formula, symmetry, theory, volume [Å³/atom], experiment
Na2MnVF6, P21/c, DFT-PBE, 13, -
rubidium silicate (Rb2SiO3), Cmcm, DFT-PBE, 19, Rb2SiO3 (P21/c): volume 19.01 Å³/atom (diffraction)
Cs2TcBr5, P4/mmm, r2SCAN+rVV10, 38, -
B2Ir5Sc2V, P4/mbm, DFT-r2SCAN, 13, volume 13.45 Å³/atom (diffraction)